Simulation summary

rhombohedral nickel carbide, (0001) plane strained biaxially by +2.4%; PBEsol; mean atomic volume: 9.7 Å³/atom
rhombohedral Ga₄AlN₅ in R3m; PBEsol0; computed bandgap: 4.15 eV [lab value: Al0.2Ga0.8N (alloy, P63mc): optical gap = 3.88 eV (film, n-type, on sapphire, from transmission cut-off near 320 nm, nominal composition, optical transmission)]
K2LiP in R3m; r2SCAN (remark: doubtful: two programs disagree under PBEsol); computed bandgap: 0.94 eV
TiIr in P4/mmm; mBEEF; computed bandgap: 0.00 eV [lab value: TiIr (phase not stated): band gap = 0 eV (a metal, no gap)]
monoclinic Pb₄Cd₂Se₃Te₃ in Cm; LDA; formation energy: -0.38 eV atom⁻¹
cubic ScAg₂Zn in Fm3̄m; r2SCAN; volumetric mass density: 7.782 g/cm3; mean nearest-neighbour distance: 2.827 Å; unit-cell parameter a: 6.529 Å; average nearest-neighbor distance at the 8-coordinate Ag site: 2.827 Å
HfZrLi2 in P4mm; PBEsol; stiffness matrix element C13: 21.78 GPa; stiffness matrix element C33: 32.75 GPa; stiffness matrix element C44: 22.68 GPa; νH: 0.240; isotropic aggregate VP: 3.285 km/s; transverse wave speed cT in a polycrystalline solid: 1.921 km/s
Cu6GaGe in P-6m2; PBEsol; formation energy: -0.07 eV atom⁻¹
tetragonal Ta₂Nb₄MoW₅ in I4/mmm; PBEsol; computed bandgap: 0.00 eV
BaCO3 in C2/m; HSE06+BSE; binding energy of the first direct exciton: 1.950 eV; n at 589 nm including e–h interaction: 1.752 [lab value: BaCO3 (Pnma): refractive index = 1.6 (pigment)]
orthorhombic In₂SSe₂ in Imm2; r2SCAN; Debye temperature ΘD from the average sound velocity: 178.6 K
β-Sn in I41/amd, +2.4% biaxial strain in the (100) plane; r2SCAN; mean density of states in a window of roughly ±0.2 eV centred on EF: 0.449 states/eV per atom; average Fermi velocity: 13.13 10⁵ m/s; Drude plasma energy ħω_p averaged over directions: 8.958 eV; ρ0λ averaged over transport directions: 8.786 10⁻¹⁶ Ω m²; E_strained − E_unstrained: 5.244 meV/atom; mean biaxial stress (tension positive): 1.182 GPa
monoclinic Sr₃CaBi₆ in C2; r2SCAN; bulk elastic modulus: 38 GPa
monoclinic potassium thiogallate (KGaS₂) in C2/c; r2SCAN; low-frequency dielectric constant: 7.3
Y2PdGa in Amm2; PBEsol; bulk elastic modulus: 79 GPa
trigonal Be₄CdZn₃Se₈ in P3m1; PBEsol; stiffness matrix element C13: 37.84 GPa; stiffness matrix element C33: 153.2 GPa; stiffness matrix element C44: 27.67 GPa; νH: 0.289; isotropic aggregate VP: 4.719 km/s; transverse wave speed cT in a polycrystalline solid: 2.570 km/s
orthorhombic MnFeNiGa in Imm2; PBEsol+DMFT; largest long-lived d-shell local moment in the paramagnetic state: 3.149 Bohr magnetons; largest equal-time local magnetic moment of any d shell: 3.398 Bohr magnetons
tetragonal Ta₂MoLi in P4/mmm; PBEsol; mean atomic volume: 15.7 Å³/atom
tetragonal cupric oxide (CuO) in P4₂/mmc; PBEsol (remark: without LO-TO splitting); highest phonon wavenumber at q = 0 (without LO–TO splitting): 538 cm-1 [lab value: CuO (monoclinic (tenorite), C2/c): highest zone-centre phonon = 625 cm⁻¹ (powder, 300 K, Raman spectroscopy)]
β-Ga2O3 in C2/m, +2% uniaxial strain along [010]; r2SCAN; E_strained − E_unstrained: 3.530 meV/atom; σ_uniaxial (tensile > 0): 5.320 GPa
orthorhombic Cs₂Y₂MgCdSe₆ in Amm2; PBEsol; lowest optical phonon frequency at Γ (imaginary shown as negative): 33.49 cm-1; average high-frequency dielectric constant: 5.463; long-wavelength refractive index n∞ averaged over polarisation directions: 2.337
hexagonal vanadium monoselenide (VSe) in P6₃/mmc, +2% strain along the [0001] axis, no transverse cell relaxation; HSE06 (remark: not the ground state); lowest optical phonon frequency at Γ (imaginary shown as negative): 151.0 cm-1
monoclinic yttrium pentaphosphide (YP₅) in P2₁/m, +1.6% uniaxial strain parallel to [010]; r2SCAN; lowest optical phonon frequency at Γ (imaginary shown as negative): 102.8 cm-1
Cs2RbBr3 in P-3m1; r2SCAN; lowest optical phonon frequency at Γ (imaginary shown as negative): 39.32 cm-1